DFT results

When trigonal Mn3Co4Pt3 intermetallic in P3m1 is calculated with DFT (PBEsol) (remark: doubtful: the run may have ended in a false, metastable or unconverged electronic or spin state), the heat of formation is 0.03 eV per atom.
When palmierite-type Ba3V2O8 ((0001) biaxial strain, ε = -1%) is calculated with G0W0+BSE, the exciton binding energy (lowest direct state) is 1.947 eV, the E_opt (first bright exciton) is 4.593 eV and the 589 nm refractive index with excitonic contributions included is 1.937.
We ran HSE06+D3(BJ) on rhombohedral VS2H in R3m and found that its min. optical phonon freq. at Γ (imag. as negative) is 275.1 cm-1.
We ran r2SCAN meta-GGA on La4IrSeS2 in P2/m (+1.2% uniaxial strain along [001]) and found that its cell volume per atom is 27.2 A^3/atom.
When cubic lutetium copper oxide LuCuO3 in Pm-3m is calculated with DFT (PBEsol), the density of states N(E) averaged over approximately E_F ± 0.2 eV is 0.200 states/eV per atom, the Hill shear modulus is 85.16 GPa, the Young's modulus (Voigt–Reuss–Hill average) is 224.7 GPa, the single-crystal elastic constant C11 is 386.8 GPa, the single-crystal elastic constant C12 is 117.2 GPa and the single-crystal elastic constant C44 is 62.07 GPa.
When tetragonal iron silicide Fe5Si7 in I4mm ((001) biaxial strain, ε = -2%) is calculated with DFT (PBEsol), the cell volume per atom is 12.2 A^3/atom.
When hexagonal TiCu3Al2 intermetallic in P6_3/mmc is calculated with DFT (PBEsol), the cell volume per atom is 13.4 A^3/atom.
We ran r2SCAN+D3(BJ) on 2H-NbS2 in P6_3/mmc and found that its heat of formation is -1.28 eV per atom. Experiment gives NbS2 (phase not stated) a formation enthalpy of -356 kJ/mol (298.15 K).
We ran r2SCAN+D3(BJ) on 2H-NbSe2 in P63/mmc (-1% uniaxial strain along [11-20]) and found that its cell volume per atom is 22.2 A^3/atom. As measured, unstrained NbSe2 (P63/mmc) has a volume of 21.44 Å³/atom (diffraction).
We ran BEEF-vdW on SnSbAs2 in R3m and found that its heat of formation is 0.06 eV per atom.
We ran RPA@PBEsol on cubic MnFe intermetallic in Pm-3m (remark: doubtful: it includes the strain energy of another functional's geometry) and found that its energy per atom referenced to the CuPt-type structure is -51.17 meV/atom.
When Li5MnPt6 in Immm (spins alternating (110) planes) is calculated with r2SCAN meta-GGA, the magnetization M is 0.00 Bohr magnetons per atom.
When monoclinic ordered Ba0.5Sr0.5O2 in C2/m (at 12 GPa) is calculated with DFT (PBEsol), the transverse elastic wave velocity in the polycrystal is 3.038 km s⁻¹ and the elastic Debye temperature θ_D is 426.8 K.
When NbCu3 in Fm-3m is calculated with DFT (PBEsol), the cell volume per atom is 13.0 A^3/atom.
When hexagonal PtNi3SiGe in P-6m2 is calculated with HSE06 hybrid DFT, the theoretical band gap is 0.00 eV.
When tetragonal strontium iron selenide SrFe2Se4 in I4/m is calculated with HSE06 hybrid DFT, the magnetization M is 0.86 Bohr magnetons per atom.